Calculated properties

| Crystal | Space group | Case | expt. | Functional | Remark | Result |
|---|---|---|---|---|---|---|
| trigonal PdTi₄Te₈ | P3̄m1 | - | - | r2SCAN | - | magnetization M 0.2 μ_B/atom |
| MgSe | P63/mmc | - | MgSe (Fm-3m): formation enthalpy = -293 kJ/mol (powder, tabulated experimental enthalpy) | HSE06+D3 | - | E_form -1.4 eV/atom |
| cubic CoNiBeB | F4̄3m | - | - | r2SCAN | - | bulk elastic modulus 252 GPa |
| BeCN2 | I-4m2 | Li on Be's site | - | the study of a defect (r2SCAN, against HSE06's band edges, with one trapped carrier's self-interaction removed) | - | E_f(defect) at EF = (EV + EC)/2 for the most favorable chemical potentials 0.14 eV |
| wolframite-type magnesium tungstate | P2/c | - | formation enthalpy = -2.647 eV/atom (298 K) | r2SCAN | - | E_form -2.7 eV/atom |
| CsPd4As2 | Cmmm | - | - | r2SCAN | - | modulus of rigidity (G) 23 GPa; Young's modulus (Y) 60 GPa |
| tetragonal NaLiLa₄Co₂Zn₂B₂ | P4mm | - | - | r2SCAN+rVV10 | - | surface energy weighted by Wulff facet area fractions 0.64 J/m^2; Wulff area fraction of the main facet family 61 %; flatness of the equilibrium crystal shape 3.44; elongation of the equilibrium morphology 1; Wulff crystal sphericity 0.73; formation energy E_f of 5 nm NPs -0.106 eV/atom |
| orthorhombic ErScS₃ | Pnma | - | - | r2SCAN | - | ρ_calc 4.89 g/cc; ΔE vs. competing phases 16 meV/atom |
| Y2Te3 | C2/m | - | - | r2SCAN+rVV10 | - | ρ_calc 5.32 g/cc; cohesive energy Ec 4.84 eV/atom; density of states at the Fermi energy 0.034 per eV per atom |
| Mg2Si2As3P | C2 | - | - | r2SCAN | - | mean atomic volume 23 Å³/atom |
| Sc2ZrS4 | I4/mmm | (100) surface | - | RPBE | on (100), C next to Sc, O to Zr | DFT-RPBE energy of side-by-side CO₂ dissociation products -0.78 eV |
| tetragonal Na₂Hf₂As₂O | I4/mmm | face: (0 0 1) | - | r2SCAN | - | A({001})/A_total from the Wulff construction 59 % |